Simulation summary

1. rutile ZnF2 (P42/mnm), +2.4% biaxial strain in the (001) plane, other dimensions held: PBE0@PBE computed electronic band gap 6.70 eV; vs experimental value: unstrained ZnF2 (P42/mnm): band gap = 7.0 eV
2. ordered Sn₀.₅Ge₀.₅ (No. 186): GGA-PBEsol E_f 0.04 eV/atom
3. Co4GeSi3 (P21): r²SCAN cell volume per atom 10.9 Å3/atom
4. orthorhombic Ca₂Si (No. 62): GGA-PBEsol ρ 2.249 g/cm³, average nearest-neighbor distance 3.000 angstrom, cell length a 7.463 angstrom, b-axis length 4.790 angstrom, c 8.941 angstrom, average distance from the Ca site to its first coordination shell 3.060 angstrom; vs experimental value: density = 2.17 g/cm³ (PbCl2 type), a = 7.691, b = 4.817, c = 9.048 Å (powder, diffraction, on the paper's own axes)
5. molybdenum zirconium nitride MoZrN₂ (No. 123): GGA-PBEsol lowest zone-centre optic mode frequency (negative when imaginary) -120.3 1/cm
6. Au (Fm-3m): GGA-PBEsol N(E) within ~0.2 eV of E_F 0.286 states/eV per atom, mean Fermi speed 13.36 10⁵ m/s, Hill-averaged shear modulus G_H 25.46 GPa, E_Hill 72.80 GPa, second-order elastic constant C11 192.0 GPa, second-order elastic constant C12 163.7 GPa; vs experimental value: shear modulus = 27 GPa (polycrystal, pure, annealed), Young's modulus = 79 GPa (fcc, 293 K, annealed), C11 = 186 GPa (fcc, single crystal, 298 K), C12 = 161 GPa (single crystal, 298 K)
7. In4Al2P5Sb (Pm), -1.5% uniaxial strain along [001]: PBE+D3(BJ) hole eff. mass (directional harmonic avg.) 0.183 mₑ, strain energy 1.857 meV atom⁻¹, σ_uniaxial (tensile > 0) -1.605 GPa
8. ZnBi2TiO6 (P4mm): HSE computed E_g (direct) 3.309 eV